Computed values

Crystal & Space group & System & Method & Remark & Result & experimental value \\
\hline
ZnWO4 & P2/c & +1.2% uniaxial strain along [001] & LDA & - & E_strained − E_unstrained 1.021 meV/atom; uniaxial stress σ (positive in tension) 2.514 GPa & - \\
SrPdSi3 & I4mm & - & PBEsol & - & unit-cell edge length a 4.286 Å; c 9.901 Å; mass density 5.082 g/cc; avg. NN distance rNN 2.587 Å & a = 4.296 Å (X-ray powder diffraction) \\
barium bismuthate & R3 & - & r2SCAN & - & calculated energy band gap 2.00 eV & - \\
RaCd2Sb2 & P-3m1 & at 6 GPa & LDA+SOC & - & density of states within about 0.2 eV of the Fermi energy 0.022 states/eV per atom & - \\
MgS2 & Pa-3 & -1% biaxial strain in the (001) plane & vdW-DF3-opt2 & - & atomic volume 18.6 Å³/atom & - \\
ZnSiN2 & R3m & +2.25% shear strain between [1-100] and [0001] & MACE-MPA-0 (machine-learned potential) & - & E_strained − E_unstrained 1.160 meV/atom; stress in shear 1.508 GPa & - \\
SrInAlTe4 & P4/nbm & - & r²SCAN+D3(BJ)-ATM & - & average electron effective mass 0.24 m_e & - \\
Mg5Se2Te3 & I-4m2 & +1.6% uniaxial strain along [001] & r2SCAN & - & minimum optical phonon frequency ω_min at the Γ point (imaginary modes negative) 41.96 cm-1; mean clamped-ion dielectric constant 4.734; directionally averaged long-wavelength refractive index 2.176; birefringence (ne − no) 0.008 & - \\
TaVPd2Si4 & P4/mmm & - & PBEsol & - & atomic volume 13.7 Å³/atom & - \\
Ta2Nb2Pt & Cm & +1.2% uniaxial strain along [010] & HSE06 & - & density of states within about 0.2 eV of the Fermi energy 0.619 states/eV per atom; E_strained − E_unstrained 1.177 meV/atom; uniaxial stress σ (positive in tension) 2.076 GPa & - \\
TaW2Nb & F-43m & on the lattice of TaW2Mo & vdW-DF & - & density of states within about 0.2 eV of the Fermi energy 0.688 states/eV per atom & - \\
Ta5NbSi2 & P-4m2 & - & AM05 & - & density of states within about 0.4 eV of the Fermi energy 0.938 states/eV per atom & - \\
AlGa4Sb2As3 & Cm & - & PBEsol & doubtful: the gap is so narrow that the bands may be inverted & hole conductivity effective mass (directional harmonic mean) 0.060 m_e & - \\
GaAl3P3Sb & Cm & -3% uniaxial strain along [010] & HSE06 & - & longest Al–X distance (X = first-shell neighbor) 2.592 Å; mean lateral strain ε_lat 0.690 % & - \\
TaNiAl2 & P4/mmm & - & PBEsol & - & atomic volume 14.0 Å³/atom & - \\
L21 MnFe2Si & - & +1.5% uniaxial strain along [001] & PBEsol+DMFT & - & long-time d-shell moment in the paramagnet (maximum over sites) 2.652 μB; maximum equal-time d-shell moment 3.002 μB & - \\